## Sb2S2Te in No. 160, atomically thin sheet, layer number N = 1
r2SCAN+D3(BJ) results
remark: doubtful
electron affinity: 4.0 eV

## TaMoIr2 in No. 123, neutral Ir vacancy, 32 atoms per supercell, pure elements as reference
HSE results
remark: doubtful: it includes the strain energy of another functional's geometry
formation energy: 4.1 eV

## ordered Sn0.5Si1.5S3 in No. 146
HSE results
hole mass (harmonic mean over directions): 0.695 m_e

## Sn2TeSe6 in No. 12
r2SCAN+D3(BJ) results
computed band gap: 0.3 eV

## MoAl12 in No. 204
r²SCAN results
lattice constant a: 7.536 Å
measured: a = 7.575 Å (body-centred cubic)

## Fe2PdNi6 in No. 12
r²SCAN results
density of states within about 0.2 eV of the Fermi level: 0.818 states/eV per atom
spin polarisation near the Fermi level: -68.58 %
largest spin moment on one atom: 3.111 μB

## MgPd2Ag in No. 123, neutral Ag vacancy, 32 atoms per supercell, pure elements as reference
HSE results
remark: doubtful: it includes the strain energy of another functional's geometry
formation energy: 1.4 eV

## Ga2Al5Sb7 in R3m, Pb substituting for Al (site 3 of 5), 6.67% Pb
DFT-LDA results
remark: doubtful
net spin moment of the cell: 0.000 μB
largest spin moment on one atom: 0.000 μB

## Ag2HgSiS4 in No. 31, Cu atom occupying a Hg lattice site, site fraction 1/4
HSE results
remark: doubtful: it includes the strain energy of another functional's geometry
substitution energy: 0.8 eV

## LaInAl in Pnma, neutral In-on-La antisite, 24-atom cell
HSE results
density of states within about 0.4 eV of the Fermi level: 0.513 states/eV per atom

## SrIn5(10-10) surface in No. 191, 17.9 Å thick layer
GGA-PBEsol results
work function: 4.1 eV

## TaMoCo5Pt in Amm2
SevenNet-l3i5 (machine-learned potential) results
shear modulus (Hill average): 55.14 GPa
Young's modulus (Hill average): 154.2 GPa
Poisson's ratio (Hill average): 0.398

## PdAuNiSn2 in No. 156, Sb atom occupying a Sn lattice site (next to 3 Ni and 3 Pd), site fraction 1/12
HSE results
density of states within about 0.4 eV of the Fermi level: 0.271 states/eV per atom

## W2Ir9Pt in No. 123, neutral W vacancy, 48 atoms per supercell, pure elements as reference
GAM results
remark: doubtful: it includes the strain energy of another functional's geometry
formation energy: 3.5 eV

## Y5Sc3P8 in No. 166
GGA-PBEsol results
volume: 21 Å³/atom

## 2H-CuAlO2 in P63/mmc, Sb substituting for Cu, 1 in 8
DD-PBE0 results
remark: doubtful
computed widest gap near the Fermi level: 1.034 eV
net spin moment of the cell: 0.500 μB
largest spin moment on one atom: 0.155 μB

## orthorhombic GeS in No. 62, atomically thin sheet, 4 layers thick
r2SCAN+rVV10 results
ionization energy: 5.0 eV
measured: GeS (orthorhombic (GeS-type, Pnma)): ionisation energy = 5.7 eV (photoemission)

## K2VCl3F(010) surface in No. 71, 9.8 Å thick layer
HSE results
remark: not the ground state
mean distance to the nearest neighbour: 2.554 Å
distance between the film's outermost nuclei: 8.018 Å
shortest distance between two atoms: 2.080 Å

## LaPt3Al2 in No. 191, neutral Al vacancy, 36 atoms per supercell, pure elements as reference
GGA-PBEsol results
formation energy: 2.1 eV

## RhAsS in No. 29
HSE results
formation energy: -0.9 eV/atom

## Hf2GaC in No. 166
GGA-PBEsol results
density of states within about 0.2 eV of the Fermi level: 0.279 states/eV per atom
mean Fermi velocity: 6.294 10⁵ m/s
shear modulus (Hill average): 100.2 GPa
Young's modulus (Hill average): 245.0 GPa
elastic constant C11: 315.0 GPa
elastic constant C12: 70.32 GPa

## Mg3Pd2In(110) surface in No. 123, 4.4 Å thick layer
GGA-PBEsol results
density of states within about 0.2 eV of the Fermi level: 0.558 states/eV per atom

## MgIn3Ga2O8 in No. 44
r²SCAN results
density: 6.111 g/cm³
mean distance to the nearest neighbour: 2.055 Å
lattice constant a: 6.124 Å
lattice constant b: 6.399 Å
lattice constant c: 8.823 Å
mean distance from Ga to its 4 nearest neighbours: 2.030 Å

## Ba3SnCl2, (010) film, about 10 Å thick (on the ordered crystal's own axes), with Sr for the outermost Ba
BLYP results
work function: 1.6 eV